[rVV10] Pd₂MnO₆ (No. 162): mean electron effective mass = 0.69 m_e
[r2SCAN meta-GGA] In₂Ag (No. 123): density = 8.147 g/cm³, mean distance to the nearest neighbour = 2.903 Å, lattice constant a = 3.220 Å, lattice constant c = 6.636 Å, mean distance from the Ag site to its 12 nearest neighbours = 3.041 Å
[r2SCAN meta-GGA] CoNiTa₄ (No. 97), +1.5% uniaxial strain along [001], other dimensions held: mean distance to the nearest neighbour = 2.575 Å, shortest distance from Co to its first shell of neighbours = 2.488 Å, longest distance from Co to its first shell of neighbours = 2.618 Å
[PET-OMAD-S (machine-learned potential)] MoLa₆Se₁₂ (No. 148): volume = 28.2 Å³/atom
[DFT-LDA] wurtzite GaP (No. 186), -1.5% biaxial strain in the (11-20) plane: volume = 19.7 Å³/atom; vs lab value: unstrained GaP (F-43m): volume 20.24 Å³/atom (diffraction)
[HSE06 hybrid DFT] BeCd₂Mg₂Se₅ (No. 44): calculated smallest direct gap = 2.432 eV, hole mass (harmonic mean over directions) = 0.649 m_e, shear modulus (Hill average) = 20.43 GPa, Young's modulus (Hill average) = 54.26 GPa, Poisson's ratio (Hill average) = 0.328, longitudinal speed of sound in a polycrystal = 4.233 km/s
[MVS] Ti₄S₅Te₃ (No. 156): density of states within about 0.4 eV of the Fermi level = 0.474 states/eV per atom
[optB88-vdW] InRhIrTi (No. 119), +1% biaxial strain in the (001) plane: lowest optical phonon at the zone centre (negative if imaginary) = 125.3 cm⁻¹